BaOsN (space group P4/mmm, no. 123)
functional: r2SCAN+D3
volumetric mass density: 8.80 g/cm3
ΔE vs. competing phases: 320 meV per atom
D(EF): 0.42 per eV per atom

half-Heusler LiMgAs
functional: r2SCAN+rVV10
volumetric mass density: 3.03 g/cm3
ΔE vs. competing phases: -90 meV per atom
cohesive energy per atom: 3.05 eV/atom

Ra2YPaO6 (space group Fm-3m, no. 225)
functional: r²SCAN
smallest vertical gap to the next band up among states near the conduction band edge: 0.52 eV
closest approach in energy of the top valence band to the next lower band around the VBM: 0.00 eV

BaHI (space group P4/nmm, no. 129)
functional: r2SCAN+rVV10
incompressibility: 30 GPa

RbAuBr3 (space group C2/m, no. 12)
functional: HSE
computed energy gap: 0.8 eV

CuC2N3 (space group Cmcm, no. 63)
functional: optB86b-vdW
net spin moment: 0.0 μ_B/atom

Ca3UN4 (space group Cmmm), temperature: 300
functional: r2SCAN+rVV10
largest principal value of the r2SCAN BTE lattice thermal conductivity tensor at 300 K: 10.24 W/m·K
lattice thermal conductivity along the least conductive direction at 300 K (dispersion-corrected r2SCAN): 7.61 W/m·K
lattice thermal conductivity anisotropy κ_max/κ_min at 300 K (dispersion-corrected r2SCAN): 1.3
isotope-pure κph at T = 300 K, averaged over directions (BTE, r2SCAN): 9.04 W/m·K
mean fractional phonon linewidth ⟨Γ/ω⟩ at T = 300 K from vdW-corrected r²SCAN: 2.0 %
fraction of the phonon thermal conductivity carried by interband tunneling at 300 K (r2SCAN BTE): 4 %

DyReN2 (space group C2/m, no. 12)
functional: r²SCAN
volumetric mass density: 13.35 g/cm3
ΔE vs. competing phases: 62 meV per atom
D(EF): 0.15 per eV per atom

K2CrCl6 (space group I4/mmm, no. 139)
functional: r2SCAN+rVV10
atomic volume: 24 Å³ per atom

Cs4Na3Ac7O14 (space group P3m1, no. 156)
functional: r²SCAN
net spin moment: 0.0 μ_B/atom

K4HgAs2 (space group R-3m, no. 166)
functional: r2SCAN+rVV10
formation energy: -0.5 eV/atom

NaLaS2 (space group P6_3/mmc, no. 194)
functional: r²SCAN
volumetric mass density: 3.58 g/cm3
cohesive energy per atom: 4.83 eV/atom

LaI5 (space group P21/m)
functional: r2SCAN+rVV10
largest principal effective mass of holes: 3.65 m_e
energy separation between the highest and second-highest valence bands at the VBM k-point: 0.41 eV
smallest vertical gap to the next band up among states near the conduction band edge: 1.11 eV
closest approach in energy of the top valence band to the next lower band around the VBM: 0.21 eV
energy of the lowest opposite-spin conduction state above the conduction band minimum: 0.00 eV
energy separation between the VBM and the opposite-spin valence band edge: 0.00 eV

Cs3CuGe4 (space group Pmmn, no. 59)
functional: r²SCAN
volumetric mass density: 4.38 g/cm3
ΔE vs. competing phases: -24 meV per atom
cohesive energy per atom: 2.94 eV/atom

Pb5O3(CO3)2 (space group P2_1/c, no. 14)
functional: r2SCAN+rVV10
formation energy: -1.4 eV/atom

Nb4B7 (space group P-6m2, no. 187)
functional: r²SCAN
volumetric mass density: 6.85 g/cm3
ΔE vs. competing phases: 25 meV per atom
cohesive energy per atom: 7.04 eV/atom
D(EF): 0.21 per eV per atom

Nb2CN (space group R-3m)
functional: r²SCAN
formation energy: -0.9 eV/atom

In3NbMoS4 (space group P3m1, no. 156)
functional: vdW-DF3-opt2
computed energy gap: 0.0 eV

RhSn (space group P2_1/c, no. 14)
functional: r²SCAN
atomic volume: 17 Å³ per atom
lab value: RhSn (P213): volume 16.90 Å³/atom (diffraction)

CaGeN2 (space group Pna2_1, no. 33)
functional: GGA-PBEsol
volumetric mass density: 4.34 g/cm3

Cs2Ti6O13 (space group C2/m)
functional: HSE
computed minimum vertical gap between the valence and conduction bands: 4.46 eV
volumetric mass density: 4.50 g/cm3
ΔE vs. competing phases: 11 meV per atom

HgSbO3 (space group P-31m, no. 162)
functional: r²SCAN
net spin moment: 0.0 μ_B/atom

RbCd2SbBr2 (space group P-4m2, no. 115)
functional: DD-RSH-CAM with spin-orbit coupling
computed energy gap: 1.6 eV

ordered In0.5Ga0.5Te (space group P6_3mc, no. 186)
functional: HSE06+D3
atomic volume: 31 Å³ per atom